Calculated properties

According to HSE06, KNaPH in P3m1 (-1.5% strain applied along the [11$\bar{2}$0] axis) has a computed bandgap energy of 1.84 eV.
At the PBEsol level, Mg$_2$LaWO$_6$ in R3 shows a formation energy per atom of -2.72 eV atom⁻¹.
At the PBEsol level, SrPdCuAsSb in P4/nmm shows a volume of 20.4 Å³ per atom.
According to r²SCAN, Rh$_4$Co$_2$In$_2$BC in I4/mmm has a computed bandgap energy of 0.00 eV.
At the LDA level, HfZrTi$_2$S$_4$Se$_4$ in C2/m shows a D(E) averaged from about 0.4 eV below to about 0.4 eV above E$_F$ of 0.348 states/eV per atom.
At the CHGNet 0.3.0 (machine-learned potential) level, RbCrTe2O8 in P-3 (remark: without LO-TO splitting) shows a highest optical phonon frequency at Γ of 774 cm⁻¹.
According to PET-OMAD-S (machine-learned potential), Mg$_4$Au$_3$In in R$\bar{3}$m has a min. optical phonon freq. at Γ (imag. as negative) of 34.34 cm⁻¹.
At the rMS-RPBEl level, Fe$_6$GaIn in P4/mmm shows a net magnetization of 1.79 Bohr magnetons per atom.
According to LDA, IrCu$_2$Al$_4$ in Cmmm (at 6 GPa) has a D(E) averaged from about 0.2 eV below to about 0.2 eV above E$_F$ of 0.239 states/eV per atom.
According to r²SCAN, KLiMg$_3$O$_4$ in Cm has a volume of 12.2 Å³ per atom.
At the TM level, C$_{26}$H$_{12}$S$_8$ in P$\bar{1}$ (remark: doubtful: it includes the strain energy of another functional's geometry) shows a formation energy per atom of 0.08 eV atom⁻¹.
At the r2SCAN+rVV10 level, YbPt in Pm$\bar{3}$m (-1.2% biaxial strain parallel to (111)) shows a volume of 18.7 Å³ per atom. In experiments on unstrained YbPt (Pnma), the volume is 20.63 Å³/atom (diffraction).
According to PBEsol, VRh$_8$ in I4/mmm has a D(E) averaged from about 0.2 eV below to about 0.2 eV above E$_F$ of 1.086 states/eV per atom, a polycrystalline shear modulus in the Voigt-Reuss-Hill approximation of 166.8 GPa, an E$_{Hill}$ of 419.8 GPa, a stiffness matrix element C11 of 532.1 GPa, a stiffness matrix element C12 of 119.8 GPa and a stiffness matrix element C13 of 214.3 GPa.
At the OFR2 level, Co$_3$Ni$_4$ in R3 shows a net magnetization of 1.07 Bohr magnetons per atom.
At the PBEsol level, La$_3$B$_2$C$_2$N$_2$ in C2/m shows a formation energy per atom of -0.80 eV atom⁻¹.
According to SCAN+rVV10, Pb$_3$GeS$_2$SeTe in I4mm has an electron band mass of 2.19 m0.
According to rev-vdW-DF2, HfTaS2Se2 in C2/m (biaxially strained by -1.5% in the (100) plane) has a D(E) averaged from about 0.2 eV below to about 0.2 eV above E$_F$ of 0.343 states/eV per atom, a total energy per atom referenced to zero strain of 5.463 meV atom⁻¹ and a mean in-plane normal stress in the tension-positive convention of -2.640 GPa.
According to CHGNet 0.3.0 (machine-learned potential), BeP2 in P21/c (-0.5% biaxial strain in the (010) plane) has a total energy per atom referenced to zero strain of 0.294 meV atom⁻¹ and a mean in-plane normal stress in the tension-positive convention of -0.531 GPa.
At the PBEsol level, Nb$_6$Cr$_2$Sn in Imm2 (-1.5% biaxial strain parallel to (001)) shows a volume of 16.2 Å³ per atom.
According to HSE06, Eu$_2$Zn$_2$GeSn in P$\bar{6}$m2 (remark: doubtful: it relaxed to a cell whose proportions differ from the given one's by over 8%) has a formation energy per atom of -0.57 eV atom⁻¹.
At the HSE03 level, Ge$_4$SeTe$_3$ in Pmc2$_1$ shows a computed lowest direct bandgap of 0.703 eV.
According to M05-2X, Rb$_2$MgIBr$_3$ in Immm (at 6 GPa) has a computed lowest direct bandgap of 8.001 eV.
According to r²SCAN, AgCu$_2$S$_2$O$_{10}$ in C2/m (at 7.5 GPa) (remark: doubtful: a label or description may not fit the structure that was computed) has a longest Ag bond length in the first coordination shell of 2.175 Å.
According to PBEsol, UBC in Cmcm (+0.8% biaxial strain in the (001) plane) (remark: without LO-TO splitting) has a highest optical phonon frequency at Γ of 945 cm⁻¹.
At the vdW-DF level, W$_2$CoAg in Pmm2 (at 2 GPa) shows a computed bandgap energy of 0.00 eV.
At the r²SCAN level, Ni$_6$Au$_2$Sn$_4$BiSb in P1 shows an a of 6.359 Å, a lattice constant b of 6.665 Å, a unit cell dimension c of 6.674 Å, a mass density of 10.43 g/cm3 and a mean NN distance of 2.579 Å.
At the PBEsol level, Hf$_5$Ru$_3$ in P4/mmm (remark: without LO-TO splitting) shows a highest optical phonon frequency at Γ of 206 cm⁻¹.
At the SG4 level, B$_4$NP$_2$As in P3m1 (at 10 GPa) shows a volume of 10.1 Å³ per atom.
According to r2SCAN-L, CsKCuBrCl6 in P42/mmc (remark: doubtful: it includes the strain energy of another functional's geometry) has a ΔE vs. I$\bar{4}$m2 order of 2.531 meV atom⁻¹.
At the SCAN level, Cd$_2$Pb$_3$S$_3$Se$_2$ in Imm2 shows a computed bandgap energy of 1.18 eV.
At the r2SCAN+D3(BJ) level, Al$_4$TeSe$_2$S in P3m1 shows a computed lowest direct bandgap of 1.887 eV.
According to PBEsol, Co$_2$Ir$_3$NiAl$_6$ in Pm has a D(E) averaged from about 0.4 eV below to about 0.4 eV above E$_F$ of 0.391 states/eV per atom, a spin polarization P close to the Fermi level of 2.02 % and a maximum spin magnetic moment on a single atom of 0.198 μB.